Computed values

Ge2SiO6 (P42/mnm) by HSE06 => calculated least direct gap 4.82 eV, calculated band gap with spin-orbit coupling 4.82 eV, density 5.68 g/cm³, energy above competing phases 74 meV/atom
Mg3W2Mo2N8H2 (P-3m1, no. 164) by HSE06 => calculated least direct gap 2.32 eV, calculated band gap with spin-orbit coupling 0.93 eV
Lu2Se3 (Ia-3, no. 206) by HSE06 => calculated least direct gap 2.75 eV, calculated band gap with spin-orbit coupling 2.62 eV
tetragonal AgO by HSE06 => calculated least direct gap 1.13 eV, calculated band gap with spin-orbit coupling 0.92 eV; vs experimental value: AgO (P21/c): band gap = 1.1 eV (upper end of a quoted experimental range)
BaBPO5 (P3221) by r2SCAN => calculated least direct gap 6.41 eV
CaTe (P63/mmc, no. 194) by HSE06 => calculated least direct gap 2.88 eV, calculated band gap with spin-orbit coupling 2.16 eV; vs experimental value: CaTe (Fm-3m): optical gap = 4.1 eV
half-Heusler ScRhTe by HSE06 => calculated least direct gap 1.07 eV, calculated band gap with spin-orbit coupling 0.98 eV
Cs8As2Se9 (P-1) by HSE06+D3 => calculated least direct gap 2.23 eV, calculated band gap with spin-orbit coupling 2.19 eV, density 4.55 g/cm³, energy above competing phases 35 meV/atom
LaHfTaO6 (P212121) by HSE06 => calculated least direct gap 5.66 eV, density 8.21 g/cm³, energy above competing phases 2 meV/atom
Tl3AsSe3 (R3m, no. 160) by HSE06 => calculated least direct gap 1.02 eV; vs experimental value: band gap = 1.3 eV
HoP5 (P21/m, no. 11) by HSE06 (remark: 4f levels left out) => calculated least direct gap 1.35 eV
K4Bi3SbO12 (R3, no. 146) by HSE06 => calculated least direct gap 2.29 eV, calculated band gap with spin-orbit coupling 2.31 eV